Crystal  Space group  System  Method  Cell volume per atom [Å3/atom]  experiment
ordered Zn0.75Hg0.25Se  Pm  -1% biaxial strain in the (010) plane  Stillinger-Weber (force field)  23.7  -
HfTiSi4  Amm2  -1.5% biaxial strain in the (010) plane  PET-OMAD-S (machine-learned potential)  14.7  -
CoNiSi2  Pmn21  -  GGA-PBE  12.0  -
ordered GeS0.5Se0.25Te0.25  Pm  -  rev-vdW-DF2  23.8  -
Al3AsBi2  P3m1  -  DFT-LDA  27.8  -
ordered GaTe0.5Se0.25S0.25  P3m1  -  optB88-vdW  27.8  -
Sr3Ni2O5  Immm  -  GGA-PBE  13.9  -
Li6MgF8  Fm-3m  -  GGA-PBEsol  9.1  -
Cd5SeTe4  I4/mmm  at 3 GPa  r2SCAN meta-GGA  25.9  -
strontium bismuth tantalate  I4/mmm  at 2 GPa  PET-OMat-S (machine-learned potential)  13.6  SrBi2Ta2O9 (I4/mmm) at ambient pressure: volume = 13.85 Å³/atom (diffraction)
TeMoO6  P4mm  -  r2SCAN meta-GGA  13.5  -
ordered CdS0.4Se0.4Te0.2  I-4m2  at 1 GPa  Stillinger-Weber (force field)  27.1  -
TiW2  Cmmm  -  GGA-PBE  16.1  -
Li3SnC2  Imm2  at 2 GPa  GGA-PBE  16.2  -
In2GaN3  Cc  -  SevenNet-0 (machine-learned potential)  14.5  -
Ba4Bi2PN  Amm2  -  PET-MAD-S 1.6 (machine-learned potential)  35.5  -